crystal & symmetry & system & experiment & method & result \\
\hline
indium monosulfide & R3m & - & InS (Pnnm): volume 23.29 Å³/atom (diffraction) & PBE+D4 & mean atomic volume 26.1 Å³/atom \\
CuPt-ordered GaP$_{0.5}$As$_{0.5}$ & - & - & GaP0.5As0.5 (alloy, F-43m): smallest direct gap 2.04 eV (polycrystal, 1e+17 carriers per cm³, 300 K, electroreflectance) & PBEsol & theoretical minimum vertical band gap 0.954 eV \\
RuTaO$_4$ & Cmmm & - & - & SevenNet-l3i5 (machine-learned potential) & modulus of rigidity (Hill average) 75.63 GPa; aggregate Young's modulus Y (VRH) 206.2 GPa \\
WTi$_2$VSe$_8$ & Cmm2 & - & - & r2SCAN & magnetic moment 0.23 Bohr magnetons per atom \\
CuPt-ordered In$_{0.5}$Ga$_{0.5}$Sb & R3m & under an applied pressure of 1.5 GPa & - & LDA & mean atomic volume 29.9 Å³/atom \\
K$_4$ZnP$_2$ & C222$_1$ & - & - & WC & theoretical minimum vertical band gap 1.203 eV \\
AsSbNP & P3m1 & - & - & r2SCAN & average DOS within approximately ±0.2 eV of the Fermi level 0.299 states/eV per atom; Fermi velocity averaged over the Fermi surface 5.644 10⁵ m/s \\
Ga$_6$SbPSe$_4$ & C2/m & lattice parameters set to Ga$_6$SbPTe$_4$ values & - & PBE+D3(BJ) & theoretical band gap E$_g$ 0.00 eV \\
perovskite potassium trifluorozincate & - & under uniaxial strain of -2% in the [001] direction & - & HSE06@PBE & theoretical band gap E$_g$ 6.26 eV \\
K$_2$PtC$_2$ & P-3m1 & - & - & r2SCAN & bulk modulus 43 GPa \\
CrPS4 & C2/m & -1.5% biaxial strain in the (001) plane & CrPS4 (C2/m): ordered moment 2.8 μB (for Cr, give or take 0.1, at 3 K, by neutron diffraction, on a powder) & r2SCAN & highest spin magnetic moment among all atomic sites 2.743 Bohr magnetons \\
GaAlS$_3$ & Pmn2$_1$ & - & - & r2SCAN & CBM effective mass 0.37 mₑ \\
La$_4$MgOS$_6$ & P6$_3$mc & lattice parameters set to La$_4$MnOS$_6$ values & - & LDA & theoretical band gap E$_g$ 2.75 eV \\
MnCO3 & R-3c & on the lattice of ZnCO3 & unstrained MnCO3 (calcite, R-3c): ordered moment 5 μB (for Mn) & PBEsol & highest spin magnetic moment among all atomic sites 4.077 Bohr magnetons \\
TiNbAlC & P-6m2 & - & - & PBEsol & average DOS within approximately ±0.2 eV of the Fermi level 0.340 states/eV per atom; modulus of rigidity (Hill average) 119.3 GPa; aggregate Young's modulus Y (VRH) 289.5 GPa; elastic stiffness constant C$_{11}$ 329.1 GPa; elastic stiffness constant C$_{12}$ 96.49 GPa; elastic stiffness constant C$_{13}$ 95.82 GPa \\
Ti4TaN5 & Immm & - & - & SevenNet-0 (machine-learned potential) & bulk modulus 300 GPa \\